Calculated properties

BaMnPtO6(11-20) surface in No. 149, thickness t = 10.2 Å by BLYP → computed band gap 0.00 eV
Sc3GeS2(11-20) surface in No. 164, thickness t = 3.7 Å by DFT-r2SCAN → computed band gap 0.00 eV
AlSiTe in R-3m, sheet, 2 layers by DFT-HSE06 → computed band gap 1.82 eV
wurtzite manganese telluride(11-20) surface, thickness t = 4.4 Å by DFT-HSE06 (remark: not the ground state) → computed band gap 2.47 eV [experiment: MnTe (P63mc): band gap 2.5 eV (film, 100 nm, Tauc plot from transmittance and reflectance)]
Y3Cu4Si2 in C2/m, (001) surface, 15.3 Å film by HISS → computed band gap 0.00 eV
Pd6Cu5Ge, (010) film, roughly 13 angstroms thick, using the ordered phase's crystallographic axes, outermost copper atoms replaced by nickel by DFT-HSE06 → computed band gap 0.00 eV
half-Heusler TiRhSb in F-43m, (110) surface, 8.6 Å film by DFT-HSE06 → computed band gap 0.73 eV
Ti2NbC, (100) film, roughly 10 angstroms thick, using the ordered phase's crystallographic axes, outermost titanium atoms replaced by chromium by DFT-HSE06 → computed band gap 0.00 eV
AlB2-type scandium diboride(10-11) surface, thickness t = 8.5 Å by vdW-DF3-opt2 → computed band gap 0.00 eV [experiment: bulk ScB2 (P6/mmm): band gap 0 eV (a metal, no gap)]
Mn3Ir3Co3Pb2Si in No. 44 by DFT-HSE06 → computed band gap 0.00 eV
Rb2LiCrI6(10-10) surface in No. 164, thickness t = 20.5 Å by PBEsol+DMFT → computed band gap 1.32 eV
Cs2AgIrCl6(110) surface in No. 225, thickness t = 10.7 Å by DFT-PBEsol → computed band gap 0.00 eV
RhAl3 in No. 194 by DFT-HSE06 → computed band gap 0.00 eV
TiSnS4 in No. 74 by DFT-HSE06 → computed band gap 0.73 eV
ScBiO4 in P2/c by HISS → computed band gap 3.59 eV
SnGe3P4 in No. 12 by HSE06+D3(BJ) → computed band gap 0.21 eV
CaAu2In2, (100) film, film thickness ~9 Å, plane indexed on the ordered lattice by HSE12 → computed band gap 0.00 eV
Mg2Pd3AuZn10 in No. 8 by HSE12s+SOC → computed band gap 0.00 eV
Fe2Ir in C2/m, (100) surface, 16.7 Å film by HISS → computed band gap 0.00 eV
MgAu7Al2(110) surface in No. 139, thickness t = 8.5 Å by DFT-PBEsol → computed band gap 0.00 eV
Rh2MoO6 in P42/mnm by DFT-HSE06 (remark: doubtful) → computed band gap 0.63 eV
NiAs-type scandium monotelluride(11-20) surface, thickness t = 14.1 Å by DFT-HSE06 → computed band gap 0.00 eV
PtPd3Au2 in P4/mmm by DFT-r2SCAN → computed band gap 0.00 eV
PdTl2Cl6(110) surface in No. 225, thickness t = 13.7 Å by HSE03 → computed band gap 2.17 eV
AlGa5Te6 in No. 8 by r2SCAN+rVV10 → computed band gap 0.55 eV
Ni6Zn2Ge(10-10) surface in No. 189, thickness t = 17.6 Å by vdW-DF2 → computed band gap 0.00 eV
Sr4YTe5(110) surface in No. 87, thickness t = 21.7 Å by DFT-PBEsol → computed band gap 0.00 eV
Cd2Ga8Sb8TeS in No. 6 by DFT-HSE06 → computed band gap 0.73 eV
tetragonal YNbO4 in I41/a by HSE12 → computed band gap 6.06 eV [experiment: YNbO4 (C2/c): band gap 4.1 eV]
RbSbO2(001) surface in No. 15, thickness t = 7.0 Å by DFT-PBEsol → computed band gap 2.15 eV
TiMnRh2(110) surface in No. 123, thickness t = 6.5 Å by PBEsol+DMFT → computed band gap 0.00 eV
SrCuGe in I41md, (110) surface, 4.6 Å film by HSEsol → computed band gap 0.00 eV